Ti3C2Ge (P63/mmc) (-1.6% biaxial strain in the (0001) plane) was studied in PET-OMAD-S (machine-learned potential), where its cell volume per atom equals 12 Å³/atom.
BaMg2P2 (P-3m1) was studied in DFT-PBE, where its unit-cell parameter a equals 4.388 angstrom, its c lattice constant equals 7.609 angstrom, its ρ_calc equals 3.245 g/cm³ and its mean nearest-neighbor separation equals 2.770 angstrom. Experimentally, it has a = 4.367 Å (powder, Guinier X-ray diffraction).